DFT results

According to rev-vdW-DF2, ordered WS0.75Se1.25 (Pm) (under biaxial strain of +1.6% in the (001) plane) has a calculated band gap of 0.83 eV.

At the DFT-r2SCAN level, AgIn5 (Cmmm) (under biaxial strain of +0.8% in the (100) plane) shows a calculated band gap of 0.00 eV.

According to DSH, SnHfBr6 (C2/m) has a calculated band gap of 3.75 eV.

According to optB86b-vdW, Hf2TaS5Te (P3m1) (under biaxial strain of +1.6% in the (0001) plane) has a calculated band gap of 0.00 eV.

According to HSE06+D3(BJ), Sn3S3Se2Te (P3m1) (under biaxial strain of -0.8% in the (0001) plane) has a calculated band gap of 0.00 eV.

According to DFT-r2SCAN, Ti6Si2BC (C2/m) (+2% (001) biaxial strain, out-of-plane dimension fixed) has a calculated band gap of 0.00 eV.

According to PBEsol+DMFT, Fe6SnSi (P4/mmm) (+2.4% uniaxial strain along [110]) has a calculated band gap of 0.00 eV.

At the GW (G0W0 from PBEsol) level, chalcopyrite AgAlS2 (under +4.5% shear between [110] and [001]) shows a calculated band gap of 2.99 eV. When unstrained AgAlS2 (I-42d) is measured, the band gap is 3.13 eV (single crystal, room-temperature gap).